Calculated properties

ClI in P21/c was studied in vdW-DF2, where its calculated bandgap energy equals 0.0 eV. defect zinc-blende P₄Si₃ was studied in GW (G₀W₀@PBE), where its calculated bandgap energy equals 0.9 eV. Within TPSSh, NaSrHfNbO6 in P4/nmm is found to have a calculated bandgap energy of 2.0 eV. Within PBEsol, Ag₃AlCo₃ in #160 (spin-polarized, FM) is found to have a calculated bandgap energy of 0.0 eV. Cu₄Pd₅ in #139 ((100) biaxial strain, ε = -2%) was studied in r2SCAN+SOC, where its calculated bandgap energy equals 0.0 eV. Cu₂Ge in #225 was studied in HSE06, where its calculated bandgap energy equals 0.0 eV. Bi₄SbSc₅ in #87 was studied in HSE06, where its calculated bandgap energy equals 0.0 eV. AgIrS2 in P-3m1 was studied in HISS, where its calculated bandgap energy equals 2.0 eV. AgIn₂LiTe₄ in #42 was studied in revM06, where its calculated bandgap energy equals 2.7 eV. BaInNi₄O₇ in #216 (UUDD spin arrangement) was studied in HSE06, where its calculated bandgap energy equals 0.0 eV. Within GW (G₀W₀@r2SCAN), Fe2P2O7 in C2/m (+1% uniaxial strain along [010], other dimensions held) (remark: doubtful: this method may have relaxed the cell to another structure than the given one) is found to have a calculated bandgap energy of 2.7 eV. Within HSE06, Ag₂GeS₃ in #9 ((001) biaxial strain, ε = +1.5%) is found to have a calculated bandgap energy of 1.4 eV. As measured, unstrained Ag2GeS3 (Cmc21) has a band gap of 1.98 eV (optical absorption edge).